Computed values

Q: What does optB88-vdW give for Co6NbHfTa2Ge2 (#156)?
A: The average volume per atom is 13 Å³ per atom.

Task: estimate the r2SCAN+D3(BJ) result for ThGeO4 (I41/a).
Answer: average volume per atom 13 Å³ per atom
In the lab, ThGeO4 (I41/amd) shows a volume of 14.24 Å³/atom (diffraction).

Q: What does PBEsol give for ordered Cd0.1Zn0.9 (#38) (at 2.5 GPa)?
A: The average volume per atom is 14 Å³ per atom.

Task: estimate the Stillinger-Weber (force field) result for HgCd2S3 (#44) (-1.5% biaxial strain in the (001) plane).
Answer: average volume per atom 25 Å³ per atom

Task: estimate the CHGNet 0.3.0+D3(BJ) (machine-learned potential) result for 24R-zinc monosulfide (+2% uniaxial strain along [0001]).
Answer: average volume per atom 20 Å³ per atom
Measurements on unstrained ZnS (4-layer polytype, P63mc) find a volume of 19.81 Å³/atom (diffraction).

Task: estimate the rev-vdW-DF2 result for Sc2Ge2Se5 (#164).
Answer: average volume per atom 23 Å³ per atom

Task: estimate the LDA result for InAlPSb (Pmm2) (-3% uniaxial strain along [001]).
Answer: average volume per atom 26 Å³ per atom

Q: What does PBEsol give for NiPt2CoSi2 (#160) (at 20 GPa)?
A: The average volume per atom is 12 Å³ per atom.

Q: What does PBEsol give for Hg3SnS3Te (#25)?
A: The average volume per atom is 23 Å³ per atom.

Q: What does r²SCAN give for Pd2ThGe2 (#139)?
A: The average volume per atom is 19 Å³ per atom.

Q: What does RPBE give for Pb2RbPBr2 (#187) (+1% biaxial strain in the (0001) plane)?
A: The average volume per atom is 36 Å³ per atom.

Task: estimate the r²SCAN result for vacancy-ordered double perovskite cesium hexachlorotungstate(IV).
Answer: average volume per atom 30 Å³ per atom
In experiments on Cs2WCl6 (Fm-3m), the volume is 29.87 Å³/atom (293 K, diffraction).

Q: What does r2SCAN+rVV10 give for PbCoH3 (#63) (+1.2% biaxial strain in the (010) plane)?
A: The average volume per atom is 11 Å³ per atom.

Task: estimate the Tersoff (force field) result for moissanite-6H (carborundum) (started as P63mc).
Answer: average volume per atom 10 Å³ per atom
As measured, it has a volume of 10.36 Å³/atom (6-layer polytype, diffraction).

Task: estimate the r²SCAN result for LiAg2Ga (Fm-3m).
Answer: average volume per atom 16 Å³ per atom

Task: estimate the LDA result for ScGaLa2O6 (#123) (at 5 GPa).
Answer: average volume per atom 12 Å³ per atom